Computed values

beta-cadmium oxalate; HSE06 hybrid DFT; computed least direct gap 5.26 eV; density 3.88 g/cm³; energy above competing phases 84 meV/atom
monoclinic Nb4O5I10 in C2; an optimally tuned hybrid (PBE-based, with a spin-orbit correction); computed excess of the least direct gap over the band gap, by the optimally tuned hybrid 0.01 eV
triclinic KAl2H7 in P-1; r2SCAN meta-GGA; density 1.48 g/cm³; cohesive energy 2.62 eV/atom
hexagonal ScZn2 in P6/mmm; DFT (PBE); volume 18 Å³/atom
rutile chromium dioxide; DFT (PBE); net moment 0.7 μB/atom; vs measured: saturation moment per atom = 0.677 μB (0 K)
tetragonal TaNbS in P4/nmm; r2SCAN+rVV10; volume 17 Å³/atom
tetragonal SrCoReO6 in P4/nmm; r2SCAN+U; largest atomic moment 2.86 μB; magnetisation 0.00 T; lead of parallel spins over the best other order -11 meV per magnetic atom
La5As2Te in I4/mcm; DFT (PBE); largest atomic moment 0.06 μB; magnetisation 0.04 T; size of the spin polarisation at Fermi level 12 %
scheelite sodium perrhenate; DFT (PBE); shear modulus 9 GPa; Young's modulus 24 GPa
orthorhombic HB3O5 in Cmc21; DFT (PBE); net moment 0.0 μB/atom
rhombohedral LiCuPdI6 in R3; r2SCAN+rVV10; computed band gap 0.4 eV
Li2CoOS in P4/mmm; r2SCAN meta-GGA; net moment 0.0 μB/atom
Au3Mo3Se7I7 in R3; r2SCAN meta-GGA; net moment 0.0 μB/atom
tetragonal BaTh2SeS4 in I4/mcm; HSE06+D3; computed least direct gap 1.73 eV; density 6.76 g/cm³; energy above competing phases 111 meV/atom
In3CrTe5 in P3m1; r2SCAN+rVV10 (remark: the magnetic order is undecided); net moment 0.3 μB/atom
hexagonal CsPd3TlPb4 in P6/mmm; r2SCAN meta-GGA; volume 30 Å³/atom
tetragonal K2SrTa2O7 in I4/mmm, spin-unpolarized; r2SCAN meta-GGA; volume 14 Å³/atom; vs measured: K2SrTa2O7 (I4/mmm): volume = 14.42 Å³/atom (diffraction)
tetragonal Na4Fe2ZnAs4 in I-42m; r2SCAN+rVV10; density 4.20 g/cm³; energy above competing phases 69 meV/atom; cohesive energy 2.96 eV/atom
orthorhombic CsNiO in Cmcm; r2SCAN meta-GGA; volume 25 Å³/atom
rhombohedral GdBiAl2O6 in R3; r2SCAN meta-GGA; volume 11 Å³/atom
hexagonal EuNi2Ir3 in P6/mmm; r2SCAN meta-GGA; bulk modulus 209 GPa
cubic cesium zinc trifluoride in Pm-3m, compare: structure; DFT-LDA; volume in LDA 14.06 Å³ per atom; formation energy in LDA -2.715 eV per atom
monoclinic NaMn2F6 in C2/m; DFT (PBE); computed least direct gap 0.40 eV
NaHSe in Cc; an optimally tuned hybrid with spin-orbit coupling; computed band gap 5.6 eV